First-principles data

## orthorhombic tantala (Ta2O5) in Pbam, #55
PBEsol results
volume: 17 Å³ per atom
measured: Ta2O5 (Pmmm): volume = 12.73 Å³/atom (diffraction)

## orthorhombic ordered Mg0.4Hg0.6Se in Imm2, #44
RPBE results
hole mass (harmonic mean over directions): 0.185 m_e
shear modulus (Hill average): 14.81 GPa
Young's modulus (Hill average): 40.12 GPa
Poisson's ratio (Hill average): 0.354
longitudinal speed of sound in a polycrystal: 3.364 km/s

## monoclinic MoIrGe2 in P21, #4
MACE-MPA-0 (machine-learned potential) results
volume: 15 Å³ per atom

## HgHF in F-43m
HSE06@PBE results
theoretical band gap: 1.7 eV